Calculated properties

[HLE17] magnesium niobate [P2_1/c] (remark: doubtful): harmonic mean of the directional hole effective masses = 3.851 m₀
[r2SCAN+rVV10] alpha-tin selenide, uniaxial [100] strain of -0.8%: volume = 27.2 Å^3/atom; vs measured: unstrained SnSe (Fm-3m): volume = 27.27 Å³/atom (diffraction)
[vdW-DF3-opt2] AlGaMgSeS2Te [P1]: calculated band gap E_g = 1.95 eV
[HSE06] BiPdBaO6 [P312]: volume = 16.1 Å^3/atom
[PBEsol] HfScC2 [P6_3/mmc] (remark: without LO-TO splitting): ω_max(Γ) = 586 1/cm
[HSE06] Ga4Pd3Y [P4/mmm]: electronic density of states near the Fermi level (within about 0.2 eV) = 0.414 states/eV per atom
[MACE-MPA-0 (machine-learned potential)] AlPt6Ge [I-42m]: volume = 15.3 Å^3/atom
[rVV10] TiTaNb2Mo4 [R-3m], on the lattice of TiTaW2Mo4: electronic density of states near the Fermi level (within about 0.2 eV) = 0.895 states/eV per atom
[PET-MAD-S 1.6 (machine-learned potential)] PdCaH6 [R-3m]: B_0 = 43 GPa
[r²SCAN] AuMg2Ba [Cmcm]: VRH shear modulus G = 17.50 GPa, Young's modulus E in the Hill approximation = 44.31 GPa, polycrystalline Poisson's ratio ν (Hill average) = 0.266, polycrystalline longitudinal sound velocity = 3.137 km/s, aggregate shear-wave velocity V_S = 1.771 km/s, Debye temperature (elastic) = 192.0 K
[PBEsol] Sn2Rb2PSb [P3m1]: Debye temperature (elastic) = 187.0 K
[DD-RSH-CAM] SnAgNaMgS4 [I-4], uniaxial [001] strain of +1.6%: calculated band gap E_g = 3.35 eV
[LDA] ZrMoS4 [Cm]: electronic density of states near the Fermi level (within about 0.2 eV) = 0.552 states/eV per atom
[PET-OMAD-S (machine-learned potential)] AlScN2 [P-3m1]: VRH shear modulus G = 165.3 GPa, Young's modulus E in the Hill approximation = 396.5 GPa, C11 = 453.0 GPa, C12 = 113.8 GPa, C13 = 82.21 GPa, C33 = 517.5 GPa
[LDA] CaSrI4 [P2/m]: volume = 38.8 Å^3/atom
[PET-OMat-S (machine-learned potential)] HfMoN2 [P312] (remark: without LO-TO splitting): ω_max(Γ) = 573 1/cm
[r²SCAN] PbBeS2 [C2/m] (remark: doubtful: it relaxed to a cell whose proportions differ from the given one's by over 8%): conduction-band effective mass = 0.43 m₀
[r²SCAN] Pd4Ba4TeSe3 [Imm2]: average distance from Se to its 3 nearest neighbors = 2.631 Å
[HSE06+D3(BJ)] AlPSiS [P3m1], on the lattice of AlAsSiS: calculated direct band gap = 2.686 eV
[BLYP] Al2Hf [P6/mmm]: electronic density of states near the Fermi level (within about 0.2 eV) = 0.489 states/eV per atom, mean Fermi velocity ⟨v_F⟩ = 5.793 10⁵ m/s, VRH shear modulus G = 44.32 GPa, Young's modulus E in the Hill approximation = 115.8 GPa, C11 = 150.1 GPa, C12 = 82.82 GPa
[r²SCAN] Al3InPAs3 [Pmm2], uniaxial [010] strain of -2%: ε(0) = 11.0
[r2SCAN+D3(BJ)-ATM] AuK3C4N4 [R3c]: volume = 19.7 Å^3/atom
[SevenNet-l3i5 (machine-learned potential)] Cu2AgSbO4 [I-42m] (remark: doubtful: it relaxed to a cell whose proportions differ from the given one's by over 8%; without LO-TO splitting): ω_max(Γ) = 521 1/cm
[r²SCAN] KIF2 [P6_3/mmc], +3% equibiaxial strain in (10-10): strain energy per atom = 4.021 meV per atom, mean biaxial stress (tension positive) = 0.802 GPa
[PBEsol] rubidium tetrachlorozincate [I4/mmm]: conduction-band effective mass = 0.51 m₀
[HSE06] Ir2Sc3YMg4 [Amm2], -2.25% equibiaxial strain in (010): volume = 21.2 Å^3/atom
[r2SCAN+D3(BJ)-ATM] silver aluminum sulfide [P-4m2]: average high-frequency dielectric constant = 5.262, long-wavelength index of refraction (isotropic average) = 2.294, Δn (n_e − n_o) = 0.134; vs measured: AgAlS2 (chalcopyrite, I-42d): refractive index = 2.3
[PBEsol] Li3SbSe2S2 [Fmm2]: ε(0) = 7.8
[PBEsol] Al2In3As2P3 [Imm2]: minimum optical phonon frequency ω_min at the Γ point (imaginary modes negative) = 45.15 1/cm, mean κ_lat (T = 300 K) = 15.02 W/mK, isotopically pure lattice thermal conductivity κ_pure at 300 K, averaged over x, y and z = 15.04 W/mK
[CHGNet 0.3.0 (machine-learned potential)] Al3Ni5 [Cmmm], +1% equibiaxial strain in (010) (remark: doubtful: it relaxed to a cell whose proportions differ from the given one's by over 8%; without LO-TO splitting): ω_max(Γ) = 332 1/cm
[PBEsol+DMFT] MoRuIrO6 [P3m1], +0.5% biaxial strain in the (0001) plane: largest long-lived d-shell local moment in the paramagnetic state = 1.821 μB, largest instantaneous d-shell moment m_inst = 2.165 μB
[PET-MAD-S 1.6 (machine-learned potential)] AlInB2N4 [Pm], uniaxial [001] strain of -1.5%: volume = 9.0 Å^3/atom